DFT results

compound	space group	system	functional	remark	result	observed
ordered TlOCl₀.₅Br₀.₅	Pmm2, orthorhombic	isolated sheet, 1 ML	rVV10	doubtful	electron affinity χ 6.80 eV	-
Sc₂Zn₂O₅	R3m, rhombohedral	neutral vacant O site (VO) (site 1 of 5), supercell of 36 atoms	r2SCAN	-	average nearest-neighbor outward relaxation at the defect site -0.047 Å; maximum host-atom displacement 0.054 Å	-
GaGe₂Bi	I-42d, tetragonal	-	WC	-	electronic DOS in a window of about ±0.2 eV centered on the Fermi energy 0.111 states/eV per atom	-
WRuNi₂(100)	I4/mmm, tetragonal	7.3 Å thick film	MACE-MPA-0 (machine-learned potential)	-	E_surf 2.65 J/m²	-
Cu₂CdGeSe₂Te₂	Fmm2, orthorhombic	Bi atom occupying a Te lattice site (BiTe), 1 out of 8	HSE06	doubtful: a missing or small moment may come from starting with too little spin, or none	ΔE_sub 1.58 eV	-
CaS₂C₂O₆F₆	R-3, rhombohedral	isolated sheet, 2 monolayers	HSEsol	-	computed lowest direct band-gap energy E_dir 8.588 eV	-
AgBO₂(100)	C2/c, monoclinic	8.7 Å thick film	PBEsol	-	computed lowest direct band-gap energy E_dir 0.933 eV	-
NbRh5	-	(100) film, about 8 Å thick	LDA	-	work function Φ 5.11 eV	-
MnFe₅Ni₄	P4mm, tetragonal	-	MEAM (force field)	-	polycrystalline shear modulus in the Voigt-Reuss-Hill approximation 61.36 GPa; polycrystalline Young's modulus (Hill) 164.7 GPa; second-order elastic constant C11 301.2 GPa; second-order elastic constant C12 85.95 GPa; second-order elastic constant C13 131.1 GPa; second-order elastic constant C33 261.5 GPa	-
NaLiTe	Pnma, orthorhombic	-	r2SCAN	-	average volume per atom 24.4 Å³/atom	volume = 25.07 Å³/atom (diffraction)
MgAg2GeS4	Pmn21	neutral S vacancy (site 1 of 3), 32-atom cell	r2SCAN	-	average nearest-neighbor outward relaxation at the defect site -0.130 Å; maximum host-atom displacement 1.258 Å	-
BaAg₂VSeS₃	P1, triclinic	-	SevenNet-l3i5 (machine-learned potential)	-	polycrystalline shear modulus in the Voigt-Reuss-Hill approximation 10.98 GPa; polycrystalline Young's modulus (Hill) 28.79 GPa; highest Γ-point phonon frequency of the simulation cell 403.4 cm^-1; isotropic Poisson ratio (VRH) 0.311; polycrystalline longitudinal sound velocity 2.917 km s⁻¹; speed of sound (shear waves, polycrystal) 1.527 km s⁻¹	-
V3C2	R-3c	(0001) surface, 9.1 Å film	rMS-RPBEl	-	electronic DOS in a window of about ±0.2 eV centered on the Fermi energy 0.775 states/eV per atom	-
LaCu₆Si₂	P4/mmm, tetragonal	-	PET-OMAD-S (machine-learned potential)	-	formation energy per atom -0.31 eV per atom	-
Sr₂NiCuP₂	P-6m2, hexagonal	-	r²SCAN+SOC	-	electronic DOS in a window of about ±0.4 eV centered on the Fermi energy 0.410 states/eV per atom	-
ordered NbWS₃.₅Te₀.₅	P3m1, trigonal	Ta atom occupying a W lattice site (TaW) (site 2 of 2), 1 out of 6	MS0	-	electronic DOS in a window of about ±0.4 eV centered on the Fermi energy 0.494 states/eV per atom	-
Ca₂CdAsSb	Cmc2₁, orthorhombic	-	PET-MAD-S 1.6 (machine-learned potential)	-	formation energy per atom -1.04 eV per atom	-
ordered TaPtSe₂.₅Te₁.₅	P3m1, trigonal	neutral Se-on-Te antisite defect (SeTe) (site 2 of 3), 36-atom cell, chemical potentials of the pure elements	HSE06+D3(BJ)	doubtful: it includes the strain energy of another functional's geometry	formation energy E_f -0.48 eV	-
ramsdellite TiO₂	Pnma, orthorhombic	-	TASK	-	median of the optical transition energies 6.800 eV	-
SrMg₂Au	Cmcm, orthorhombic	La atom occupying a Sr lattice site (LaSr), 1 out of 8	HSE06	-	ΔE_sub -0.26 eV	-
Pt₄NiCo₅	Cmmm, orthorhombic	-	AM05	-	electronic DOS in a window of about ±0.4 eV centered on the Fermi energy 1.231 states/eV per atom; spin polarisation in the vicinity of the Fermi level -60.30 %; maximum site-projected spin moment 1.815 μ_B	-
V3B2	P4/mbm	-	r2SCAN	-	electronic DOS in a window of about ±0.4 eV centered on the Fermi energy 0.366 states/eV per atom	-
VMoAs₄(010)	Cm, monoclinic	8.2 Å thick film	r2SCAN	-	work function Φ 4.71 eV	-
Fe₆NiPt	P4/mmm, tetragonal	-	PBEsol	-	average volume per atom 11.8 Å³/atom	-
Y₆NiIn₂	P-62m, hexagonal	Lu atom occupying an Y lattice site (LuY) (14-fold site), 1 out of 18	HSE06	-	electronic DOS in a window of about ±0.4 eV centered on the Fermi energy 0.952 states/eV per atom	-
MgScCu₂Ga₂(11-20)	P-3m1, trigonal	8.5 Å thick film	r²SCAN+D3(BJ)	-	E_surf 1.75 J/m²	-
PtPdSn₄	P4/mmm, tetragonal	-	HSEsol	-	electronic DOS in a window of about ±0.4 eV centered on the Fermi energy 0.304 states/eV per atom	-
Ti₆In₂Se	Fm-3m, cubic	-	r2SCAN	-	average volume per atom 18.9 Å³/atom	-
BaLaO	P4/nmm, tetragonal	Gd atom occupying a La lattice site (GdLa), 1 out of 8	r2SCAN	doubtful: the cell isn't fully relaxed	electronic DOS in a window of about ±0.4 eV centered on the Fermi energy 0.624 states/eV per atom; spin polarisation in the vicinity of the Fermi level 12.74 %; cell spin magnetic moment 8.96 μ_B; maximum site-projected spin moment 6.956 μ_B	-
PtNi₃Al₄	I4/mmm, tetragonal	Cd atom occupying an Al lattice site (CdAl), 1 out of 16	r²SCAN+SOC	doubtful: it includes the strain energy of another functional's geometry	ΔE_sub 1.72 eV	-
Pd8Ga2Ge	Immm	-	HSEsol	-	electronic DOS in a window of about ±0.4 eV centered on the Fermi energy 0.291 states/eV per atom	-
TiAgZnIn	P4mm	(110) surface, 8.4 Å film	r²SCAN+SOC	-	electronic DOS in a window of about ±0.2 eV centered on the Fermi energy 0.660 states/eV per atom	-